Simulation summary

Within SevenNet-0 (machine-learned potential), Sr2HfO4 (space group I4/mmm) (at 6 GPa) is found to have a V/N of 15 Å^3/atom.

Within PBE, CoCu₂Ni₃Sn₆ (space group P3̄m1, trigonal) is found to have a V/N of 19 Å^3/atom.

Measurements on FeNi (P4/mmm) find a volume of 11.49 Å³/atom (diffraction). FeNi (space group Pm3̄m, cubic) was studied in PBE, where its V/N equals 12 Å^3/atom.

Within MACE-MPA-0 (machine-learned potential), NaLiBa6N2 (space group P-6m2) is found to have a V/N of 43 Å^3/atom.

Pd₆ScTa (space group P4/mmm, tetragonal) (+3% uniaxial strain along [001]) was studied in PBEsol, where its V/N equals 15 Å^3/atom.

Within PET-MAD-S 1.6 (machine-learned potential), C₂SiV (space group P3m1, trigonal) is found to have a V/N of 11 Å^3/atom.

Within PBE+D3(BJ), ordered GaTe₀.₂₅Se₀.₅S₀.₂₅ (space group P3m1, trigonal) is found to have a V/N of 25 Å^3/atom.

In the lab, Fe3Pt (Pm-3m) shows a volume of 12.97 Å³/atom (diffraction). L12 Fe3Pt (space group Pm-3m) was studied in EAM (force field), where its V/N equals 12 Å^3/atom.

Within PBEsol, ordered NiP₀.₅As₀.₅ (space group Amm2, orthorhombic) (-1.5% biaxial strain in the (001) plane) is found to have a V/N of 13 Å^3/atom.

In experiments on unstrained CdSe (P63mc), the volume is 28.05 Å³/atom (diffraction). wurtzite CdSe (-2.4% biaxial strain in the (0001) plane) was studied in bond-order (force field), where its V/N equals 27 Å^3/atom.

In experiments on AlScO3 (Pnma), the volume is 9.30 Å³/atom (diffraction). Within PBE+D3(BJ), AlScO3 (space group P3m1) is found to have a V/N of 11 Å^3/atom.

Experimentally, unstrained O2Sn (P42/mnm) has a volume of 11.92 Å³/atom (diffraction). Within rigid-ion Morse (force field), rutile O₂Sn (space group P4₂/mnm, tetragonal) (+2% biaxial strain in the (110) plane) is found to have a V/N of 12 Å^3/atom.